Simulation summary

TPSS gives Cs2LiScCl6 [No. 225] (under an applied pressure of 1 GPa) a cell volume per atom of 27 A^3/atom. In experiments on Cs2LiScCl6 (R-3m) at ambient pressure, the volume is 27.66 Å³/atom (diffraction). r2SCAN meta-GGA gives TiPd2O6 [No. 162] a cell volume per atom of 10 A^3/atom. GFN1-xTB (tight binding) predicts that ordered In0.25Ga0.5Al0.25P0.5As0.5 [No. 8] has a cell volume per atom of 23 A^3/atom. N12 gives SbSO3F [No. 11] a cell volume per atom of 17 A^3/atom. PET-MAD-S 1.6 (machine-learned potential) gives Tl2ZrF6 [P-3m1] (at 7.5 GPa) a cell volume per atom of 15 A^3/atom. DFT (PBEsol) predicts that ZnCd2STe2 [No. 156] has a cell volume per atom of 29 A^3/atom. r2SCAN meta-GGA predicts that NbRu5Si4 [No. 123] has a cell volume per atom of 13 A^3/atom. r2SCAN meta-GGA gives ordered Sn0.625Si0.125Ge0.25 [No. 8] a cell volume per atom of 30 A^3/atom. HSE06 hybrid DFT gives CsTlCu2Br3Cl [No. 1] (remark: doubtful: it relaxed to a cell whose proportions differ from the given one's by over 8%) a cell volume per atom of 37 A^3/atom. PET-OMAD-S (machine-learned potential) predicts that TiWC [No. 8] has a cell volume per atom of 12 A^3/atom. r²SCAN+SOC gives ordered TiRh2Si0.5Ge0.5 [No. 65] a cell volume per atom of 14 A^3/atom. DFT (PBEsol) gives cubic cadmium peroxide [No. 205] (-2.4% (110) biaxial strain) a cell volume per atom of 12 A^3/atom. HSE06 hybrid DFT gives ordered ScTa0.5Nb0.5Ge [No. 115] a cell volume per atom of 19 A^3/atom. rSCAN predicts that ZrNbSi [No. 46] has a cell volume per atom of 18 A^3/atom. AM05 gives ScNi2Si [No. 194] a cell volume per atom of 13 A^3/atom. EDIP (force field) predicts that hexagonal diamond elemental silicon [No. 194] (+0.75% (0001) biaxial strain) has a cell volume per atom of 20 A^3/atom. As measured, unstrained Si (Fd-3m) has a volume of 20.02 Å³/atom (diffraction).